First-principles data

Task: estimate the r2SCAN+U result for double perovskite Sr2CoTeO6.
Answer: largest atomic moment 2.61 μB, magnetisation 0.00 T and lead of parallel spins over the best other order -13 meV per magnetic atom
Experimentally, it has an ordered moment of 2.25 μB (for Co, 4 K, neutron powder diffraction).

Task: estimate the r2SCAN+U result for KCuNiF6 (#216).
Answer: net magnetic moment 0.00 μB/atom

Q: What does DFT (PBE) give for hexagonal V5Si3?
A: The volume is 13.2 Å³/atom.
In experiments on V5Si3 (I4/mcm), the volume is 13.21 Å³/atom (diffraction).

Q: What does r2SCAN+D4 give for TiI2F2 (#146)?
A: The density is 4.07 g/cm³.

Q: What does DFT (r2SCAN) give for Zr3Ru3As4 (#220)?
A: The volume is 18.7 Å³/atom.

Task: estimate the DFT (r2SCAN) result for Mn2BeB2 (#127).
Answer: highest vibration at Γ, without the longitudinal shift 929 cm⁻¹

Task: estimate the r2SCAN+rVV10 result for Pb2TiTcO6 (#225).
Answer: density 8.84 g/cm³, energy above competing phases 8 meV/atom and cohesive energy 5.56 eV/atom

Task: estimate the r2SCAN+U result for Co4O3(PO4)2 (#2).
Answer: density 4.70 g/cm³ and energy above competing phases 38 meV/atom